According to DFT (PBE), magnesite (CMgO3) (R-3c, #167) (uniaxially strained by +3.6% along [11-20]) has a static dielectric constant κ of 7.6. Measurements on unstrained CMgO3 (R-3c) find a static permittivity of 8.1 (291 K, at 200 kHz).
According to SevenNet-0+D3(BJ) (machine-learned potential), tetragonal BaTiO3 (P4mm) (+1.2% uniaxial strain along [001]) has a volume per atom of 13.2 Å³ per atom. Measurements on unstrained BaTiO3 (P4mm) find a volume of 12.86 Å³/atom (diffraction).